Task: estimate the HSE06 result for wolframite-type MgWO4 (biaxial ε∥ = +2%, (001) plane).
Answer: theoretical direct band gap 5.005 eV, strain energy per atom 6.460 meV atom⁻¹ and average in-plane normal stress (+ tensile, − compressive) 4.532 GPa
Experiment gives unstrained MgWO4 (wolframite, monoclinic, P2/c) a band gap of 4.06 eV.

Q: What does HSEsol give for rhombohedral AgRhSe2 (No. 160)?
A: The theoretical direct band gap is 1.280 eV.

Q: What does HSE06 give for orthorhombic Ga2SeTe2 (No. 44) (biaxial ε∥ = +2%, (001) plane)?
A: The theoretical direct band gap is 1.847 eV.
In the lab, unstrained Ga2SeTe2 (defect zincblende with ordered vacancy planes, F-43m) shows a band gap of 1.22 eV (optical transmission and reflectance).

Q: What does MVS give for InTe (R3m) (-1.5% biaxial strain in the (0001) plane)?
A: The theoretical direct band gap is 2.129 eV.
In experiments on unstrained InTe (I4/mcm), the band gap is 0.22 eV (polycrystal, optical absorption).

Q: What does r²SCAN give for tetragonal BaSrLa4Mg2O10 (No. 97)?
A: The theoretical direct band gap is 4.032 eV.

Q: What does r2SCAN0+SOC give for tetragonal Na2SO4 (No. 121)?
A: The theoretical direct band gap is 7.993 eV.

Q: What does HSE06 give for In4Al2AsSb5 (P3m1) (-1% biaxial strain in the (0001) plane)?
A: The theoretical direct band gap is 0.311 eV, the strain energy per atom is 2.222 meV atom⁻¹ and the average in-plane normal stress (+ tensile, − compressive) is -1.120 GPa.

Task: estimate the HSEsol result for elpasolite K2LiAlH6 (biaxial ε∥ = -0.8%, (001) plane).
Answer: theoretical direct band gap 3.887 eV

Q: What does DSH+SOC give for rhombohedral Zr3SeS5 (No. 146)?
A: The theoretical direct band gap is 2.215 eV.

Task: estimate the DSH result for monoclinic Mg2HfZrN4 (No. 10) (+3.6% biaxial strain in (010), no Poisson relaxation).
Answer: theoretical direct band gap 2.247 eV

Q: What does r²SCAN give for Mg2Zn3Se2Te3 (R3m)?
A: The theoretical direct band gap is 1.429 eV.

Q: What does HSE06 give for hexagonal BaBr2 (P-62m) (+3% uniaxial strain along [1-100], other dimensions held)?
A: The theoretical direct band gap is 4.942 eV.

Task: estimate the B3LYP result for monoclinic Hf3ZrSe8 (No. 10).
Answer: theoretical direct band gap 1.005 eV

Q: What does r2SCAN0 give for orthorhombic Ca2ZnO3 (No. 71) (lattice parameters set to Sr2ZnO3 values)?
A: The theoretical direct band gap is 4.035 eV.

Q: What does LDA give for wurtzite-derived Zn2PN3 (uniaxial strain ε = +2% along [100])?
A: The theoretical direct band gap is 3.918 eV.

Q: What does HSE06 give for Li6PO5I (F-43m) (on the lattice of Li6PO5Br)?
A: The theoretical direct band gap is 7.286 eV.

Task: estimate the LDA result for BSi2As (I-42d) (remark: doubtful: the gap is so narrow that the bands may be crossed or inverted).
Answer: theoretical direct band gap 0.016 eV

Task: estimate the r2SCAN+D3(BJ) result for rhombohedral Cd4MgS4Se (No. 160).
Answer: theoretical direct band gap 1.385 eV

Q: What does PBEsol give for SrIn2I4 (C2/m)?
A: The theoretical direct band gap is 2.349 eV.

Q: What does DD-r2SCANH give for tetragonal NaIn3P2S2 (No. 115)?
A: The theoretical direct band gap is 2.180 eV.

Q: What does HSE06 give for monoclinic Cu2ZnGeSe3Te (No. 8) (lattice parameters set to Cu2CdGeSe3Te values) (remark: doubtful)?
A: The theoretical direct band gap is 0.558 eV.

Q: What does r²SCAN give for trigonal CsNaPbF6 (No. 149)?
A: The theoretical direct band gap is 4.555 eV.

Task: estimate the DD-RSH-CAM result for tetragonal GePbS4 (No. 82).
Answer: theoretical direct band gap 2.317 eV

Task: estimate the HSE12s result for cubic GaN (biaxial ε∥ = +1.2%, (110) plane).
Answer: theoretical direct band gap 3.006 eV
In the lab, unstrained GaN (zincblende, F-43m) shows a band gap of 3.23 eV (298 K).